Simulation summary

Compound & Symmetry & System & lab value & Theory & Remark & Result \\
\hline
YCs$_{2}$AsSe & P-6m2 & - & - & GGA-PBE & - & volume 48.0 Å³ per atom \\
PtOTe & P3m1 & - & - & rev-vdW-DF2 & - & density of states within about 0.2 eV of the Fermi level 0.096 states/eV per atom \\
CSi3 & R3m & - & - & r2SCAN meta-GGA & - & density of states within about 0.2 eV of the Fermi level 0.133 states/eV per atom \\
In3AlO6 & Cm & on the lattice of Ga3AlO6 & - & DFT-LDA & - & hole mass (harmonic mean over directions) 1.601 m_e \\
rutile TiO$_{2}$ & - & -1% (001) biaxial strain & unstrained TiO2 (rutile, P42/mnm): smallest direct gap 3.2 eV & HSE06 hybrid DFT & - & calculated smallest direct gap 3.326 eV \\
AlBAs$_{2}$ & I2$_{1}$2$_{1}$2$_{1}$ & -1% strain applied along the [001] axis & - & MACE-MPA-0 (machine-learned potential) & - & energy relative to the unstrained cell 0.358 meV/atom; uniaxial stress, positive in tension -0.618 GPa \\
GeCO$_{4}$ & C2 & in the SiCO$_{4}$ lattice & - & GGA-PBE & - & mean distance to the nearest neighbour 1.470 Å; mean distance from the Ge site to its 4 nearest neighbours 1.768 Å \\
Tl$_{2}$CaLi & F-43m & - & - & GGA-PBE & - & volume 26.6 Å³ per atom \\
BiGaPd$_{4}$Y$_{4}$ & P4/m & - & - & WC & doubtful: it includes the strain energy of another functional's geometry & formation energy -0.88 eV per atom \\
CuO & P4$_{2}$/mmc & in the AgO lattice & - & GGA-PBEsol & - & density of states within about 0.2 eV of the Fermi level 0.624 states/eV per atom; mean Fermi velocity 2.746 10⁵ m/s \\
wurtzite InAs & - & - & InAs (wurtzite, P63mc): band gap 0.44 eV (nanostructure, 300 K, polarized photocurrent spectroscopy) & HSE06 hybrid DFT & - & calculated smallest direct gap 0.177 eV \\
Sn$_{4}$CuAg$_{11}$ & Pmm2 & +2.4% (001) biaxial strain & - & GGA-PBE & - & longest distance from Sn to its first shell of neighbours 3.104 Å; strain normal to the (001) plane -2.677 % \\
α-Bi & - & -1.5% (0001) biaxial strain & - & rSCAN & - & density of states within about 0.2 eV of the Fermi level 0.092 states/eV per atom; energy relative to the unstrained cell 3.509 meV/atom; mean in-plane stress, positive in tension -0.974 GPa \\
SnSe & - & two-dimensional structure & - & GGA-PBEsol & - & ionization energy 4.42 eV \\
Zn$_{2}$EuCSe & P3m1 & - & - & MACE-MPA-0 (machine-learned potential) & - & volume 17.9 Å³ per atom \\
NaAgH2O2 & Pma2 & - & - & GGA-PBEsol & - & volume 10.2 Å³ per atom \\
BiLiO$_{3}$ & R-3 & - & - & GGA-PBEsol & - & hole mass (harmonic mean over directions) 3.237 m_e; shear modulus (Hill average) 20.02 GPa; Young's modulus (Hill average) 54.51 GPa; elastic constant C11 165.7 GPa; elastic constant C12 79.24 GPa \\
Ga$_{3}$InSe$_{4}$ & Cm & +1.6% (100) biaxial strain & - & r2SCAN+D3(BJ) & - & longest distance from Ga to its first shell of neighbours 2.583 Å; strain normal to the (100) plane -0.996 % \\
α-Li$_{2}$O & - & - & - & r2SCAN+D3(BJ) & - & calculated smallest direct gap 6.135 eV \\
SnSi$_{4}$C$_{3}$Ge$_{2}$ & R3m & - & - & optB88-vdW & - & volume 15.6 Å³ per atom \\
h-BN & P6$_{3}$/mmc & -1% (0001) biaxial strain & - & DFT-LDA & - & energy relative to the unstrained cell 6.494 meV/atom; mean in-plane stress, positive in tension -11.94 GPa \\
Ge2Sn2SeTe3 & P4/mmm & - & - & PW91 & - & calculated band gap 0.00 eV \\
Ta$_{2}$ScYO$_{8}$ & P2 & - & - & MACE-MPA-0 (machine-learned potential) & - & formation energy -3.39 eV per atom \\
sphalerite ZnTe & - & +3.6% (001) biaxial strain & unstrained ZnTe (zincblende, F-43m): hole mass 0.68 m_e (300 K) & DFT-LDA & - & hole mass (harmonic mean over directions) 0.166 m_e; energy relative to the unstrained cell 14.54 meV/atom; mean in-plane stress, positive in tension 2.344 GPa \\
Cu2OSe & P-4m2 & +6.75% shear strain between [100] and [001] & - & DFT-LDA & - & density of states within about 0.2 eV of the Fermi level 0.439 states/eV per atom; mean Fermi velocity 4.576 10⁵ m/s \\
AgLaOS & P3m1 & +3.6% strain applied along the [1-100] axis & unstrained AgLaOS (P4/nmm): density 6.3 g/cm³ (directly measured, not from X-ray cell, measured density) & GGA-PBEsol & - & lattice constant a 4.217 Å; lattice constant c 5.767 Å; density 5.705 g/cm³; mean distance to the nearest neighbour 2.374 Å; shortest distance from La to its first shell of neighbours 2.360 Å; longest distance from La to its first shell of neighbours 2.467 Å \\
ZrNBr & - & two-dimensional structure, in-plane ε$_{xx}$ = ε$_{yy}$ = -2% & - & GGA-PBEsol & - & mean distance to the nearest neighbour 2.348 Å; height between the outermost atoms 6.614 Å; shortest distance from Zr to its first shell of neighbours 2.096 Å; longest distance from Zr to its first shell of neighbours 2.186 Å \\
In2B3N3As2 & R3m & at 3 GPa & - & r2SCAN+rVV10 & - & lattice constant a 2.985 Å; lattice constant c 48.41 Å; density 6.051 g/cm³; mean distance to the nearest neighbour 1.810 Å; shortest distance from B to its first shell of neighbours 1.497 Å; longest distance from B to its first shell of neighbours 1.802 Å \\
Co3Al2GeO8 & Imm2 & -2.25% uniaxial strain along [100] & - & HSE06 hybrid DFT & - & largest spin moment on one atom 2.499 μB \\
RuSi2 & Fm-3m & - & - & r2SCAN+rVV10 & - & volume 14.9 Å³ per atom \\
Ga3LuO6 & Cm & - & - & HSE06@PBE & - & calculated band gap 4.07 eV \\
Cu$_{2}$SrAs$_{2}$ & P-3m1 & - & Cu2SrAs2 (I4/mmm): band gap 0 eV (metallic, no gap) & r2SCAN meta-GGA & - & calculated band gap 0.00 eV \\